Simulation summary

[PBE+D3(BJ)] Zr2S3Se (P3m1, no. 156): volume = 22.8 Å³/atom
[GGA-PBE] NaBiS2 (Fdd2): volume = 24.5 Å³/atom
[rVV10] body-centered cubic sodium: volume = 35.3 Å³/atom; vs experiment: volume 39.49 Å³/atom (293 K, diffraction)
[LDA] Sc2GeSnO7 (Cm, no. 8): volume = 12.9 Å³/atom
[GGA-PBE] PtCu2 (I4/mmm, no. 139): volume = 13.2 Å³/atom
[vdW-DF-C09] AuSn4 (Ccce, no. 68): volume = 25.6 Å³/atom; vs experiment: AuSn4 (Aea2): volume 24.84 Å³/atom (diffraction)
[GGA-PBEsol] HfZrTi2Si4 (Pmmm), at 3 GPa: volume = 15.4 Å³/atom
[MACE-MPA-0 (machine-learned potential)] CsCl-type LaHg: volume = 30.1 Å³/atom; vs experiment: volume 28.25 Å³/atom (diffraction)
[GGA-PBEsol] CdSTe4 (Pmn2_1, no. 31): volume = 30.9 Å³/atom
[SevenNet-l3i5 (machine-learned potential)] RbLaZr2S6 (P4/mmm): volume = 25.2 Å³/atom
[MACE-MPA-0 (machine-learned potential)] WMo3Ni4 (P-6m2, no. 187): volume = 13.3 Å³/atom
[GGA-PBEsol] HfTaGe2 (P4/mmm, no. 123): volume = 18.3 Å³/atom